Simulation summary

formula & space group & case & theory & remark & average volume per atom [Å3/atom] & expt. \\
\hline
scandium indium carbide Sc$_{2}$In$_{2}$C & R$\bar{3}$m, #166 & - & PET-OMAD-S (machine-learned potential) & - & 19.6 & - \\
lead mercury sulfide Pb$_{4}$HgS$_{5}$ & R$\bar{3}$m, #166 & - & r2SCAN meta-GGA & - & 25.4 & - \\
TiPd2Ag4 & C2/m & - & DFT (PBEsol) & - & 15.8 & - \\
A-type Y2O3 & P-3m1 & - & HSE06 hybrid DFT & - & 13.5 & Y2O3 (Ia-3): volume 14.87 Å³/atom (diffraction) \\
Ag6HgGa & P4/mmm & - & r²SCAN+SOC & - & 17.6 & - \\
Ni-Au-Ag-In compound Ni$_{2}$AuAgIn$_{4}$ & P2/m, #10 & - & r2SCAN meta-GGA & - & 19.8 & - \\
Pb$_{3}$CdS$_{2}$Se$_{2}$ & R$\bar{3}$m, #166 & - & r2SCAN meta-GGA & - & 26.3 & - \\
In$_{4}$PbGe$_{3}$Te$_{4}$ & Pm, #6 & +0.75% biaxial strain in the (001) plane & HSE06+D3(BJ) & - & 31.3 & - \\
Lu-Ni-Pb compound LuNiPb & P6$_{3}$mc, #186 & - & DFT (PBEsol) & - & 19.9 & - \\
cesium yttrium thallium telluride CsY$_{2}$TlTe$_{4}$ & P$\bar{6}$m2, #187 & - & WC & - & 35.1 & - \\
Fe$_{2}$P$_{2}$O$_{7}$ & P2$_{1}$/c, #14 & - & DFT (PBEsol) & - & 11.1 & volume 11.11 Å³/atom (298 K, diffraction) \\
Li-Nb-Rh-In compound LiNbRhIn & F$\bar{4}$3m, #216 & - & HSE06 hybrid DFT & - & 15.5 & - \\
C$_{18}$H$_{16}$S$_{2}$ & P2$_{1}$/c, #14 & at 3 GPa & rVV10 & doubtful: the cell isn't fully relaxed & 8.5 & C18H16S2 (P21/c) at ambient pressure: volume 10.58 Å³/atom (300 K, diffraction) \\
strontium bismuth sulfide Sr$_{2}$Bi$_{2}$S$_{7}$ & Imma, #74 & - & r2SCAN meta-GGA & - & 26.5 & - \\
lead zinc sulfide PbZnS$_{2}$ & I$\bar{4}$2d, #122 & - & DFT (PBEsol) & - & 22.5 & - \\
InSc$_{3}$STe$_{5}$ & Cm, #8 & - & optB88-vdW & - & 30.8 & - \\
ordered K$_{0.2}$Na$_{0.8}$I & Immm, #71 & - & HSE06 hybrid DFT & - & 36.5 & - \\
La$_{2}$AsPO$_{8}$ & I$\bar{4}$, #82 & -1% uniaxial strain along [100] & PET-OMAD-S (machine-learned potential) & doubtful: the cells may differ in a second way, such as a distortion that only some of them made, so their differences needn't come from the stated change & 13.2 & - \\
Sr-Ni-Pd-Sn compound SrNiPdSn & P$\bar{6}$m2, #187 & - & DFT (PBEsol) & - & 22.3 & - \\
BaCu2TiS4 & I222 & at 1.5 GPa & MACE-MPA-0 (machine-learned potential) & - & 22.4 & - \\
Tl$_{2}$SnH$_{5}$F & I4mm, #107 & - & DFT-LDA & - & 14.3 & - \\
MgCd$_{3}$Se$_{2}$Te$_{2}$ & Cmm2, #35 & - & DFT (PBEsol) & - & 30.5 & - \\
Cd3Zn4SSe6 & Cm & - & r2SCAN meta-GGA & - & 24.7 & - \\
Pb2CdSnTe4 & Cccm & -0.8% uniaxial strain along [100] & PET-OMat-S (machine-learned potential) & - & 33.0 & - \\